Calculated properties

Task: estimate the MACE-MPA-0 (machine-learned potential) result for AgScSe2 [No. 141] (+1% axial strain in the [110] direction).
Answer: average volume per atom 22.8 A^3/atom

Q: What does PET-OMat-S (machine-learned potential) give for AlBNP [No. 160]?
A: The average volume per atom is 11.6 A^3/atom.

Task: estimate the DFT (PBE) result for Ni4SiAs8 [No. 88].
Answer: average volume per atom 17.1 A^3/atom

Task: estimate the DFT-LDA result for ZrSe [No. 194].
Answer: average volume per atom 19.0 A^3/atom

Q: What does PET-OMat-S (machine-learned potential) give for MnFeCo3Ni3 [No. 115] (under biaxial strain of +3.6% in the (001) plane)?
A: The average volume per atom is 11.4 A^3/atom.

Task: estimate the SevenNet-0 (machine-learned potential) result for Ba2ZrSnO6 [No. 225].
Answer: average volume per atom 15.0 A^3/atom

Task: estimate the revPBE result for Ti [Fm-3m].
Answer: average volume per atom 17.7 A^3/atom
When Ti (P63/mmc) is measured, the volume is 17.64 Å³/atom (diffraction).

Q: What does rev-vdW-DF2 give for GaY2BN4 [No. 25]?
A: The average volume per atom is 13.1 A^3/atom.

Task: estimate the MACE-MPA-0 (machine-learned potential) result for Zn4Sn2SiGeO12 [No. 146].
Answer: average volume per atom 10.5 A^3/atom

Task: estimate the r2SCAN meta-GGA result for CdHgTe2 [Pmc21] (+2.4% uniaxial strain along [100]).
Answer: average volume per atom 35.7 A^3/atom

Q: What does DFT (PBEsol) give for CoPtNi2 [No. 12]?
A: The average volume per atom is 11.8 A^3/atom.

Task: estimate the WC result for beta-silicon nitride (pressurized to 8 GPa).
Answer: average volume per atom 10.2 A^3/atom
Experiment gives Si3N4 (P63/m) at ambient pressure a volume of 10.42 Å³/atom (diffraction).

Task: estimate the DFT (PBEsol) result for TiNbO4 [No. 119].
Answer: average volume per atom 12.1 A^3/atom

Task: estimate the PBE+D3(BJ) result for ordered W0.75Mo0.25Se2 [No. 187] (under biaxial strain of +1% in the (0001) plane).
Answer: average volume per atom 20.2 A^3/atom

Task: estimate the DFT (PBE) result for 2H-gallium antimonide.
Answer: average volume per atom 29.9 A^3/atom

Task: estimate the DFT (PBE) result for Sr2NbWO6 [No. 83] (pressurized to 8 GPa).
Answer: average volume per atom 12.6 A^3/atom

Q: What does DFT (PBE) give for Ba2ZrPbO6 [No. 225] (under biaxial strain of -3% in the (001) plane)?
A: The average volume per atom is 15.1 A^3/atom.

Q: What does DFT (PBE) give for Ti3Nb [No. 44] (under biaxial strain of -1% in the (100) plane)?
A: The average volume per atom is 17.3 A^3/atom.

Task: estimate the SevenNet-0+D3(BJ) (machine-learned potential) result for AgYOS [Pmm2].
Answer: average volume per atom 18.6 A^3/atom

Task: estimate the DFT (PBEsol) result for WZ indium phosphide.
Answer: average volume per atom 25.3 A^3/atom
As measured, InP (F-43m) has a volume of 25.41 Å³/atom (diffraction).

Task: estimate the MACE-MPA-0 (machine-learned potential) result for Ag2Cu3NiSn2 [Pm].
Answer: average volume per atom 15.8 A^3/atom

Task: estimate the GFN1-xTB (tight binding) result for GeSi2N4 [No. 11] (under biaxial strain of -2% in the (001) plane).
Answer: average volume per atom 11.6 A^3/atom

Task: estimate the DFT (PBE) result for HfSiO4 [I-4m2].
Answer: average volume per atom 11.4 A^3/atom
Measurements on HfSiO4 (I41/amd) find a volume of 10.73 Å³/atom (diffraction).

Q: What does DFT (PBE) give for Hf2CN [C2/m]?
A: The average volume per atom is 12.2 A^3/atom.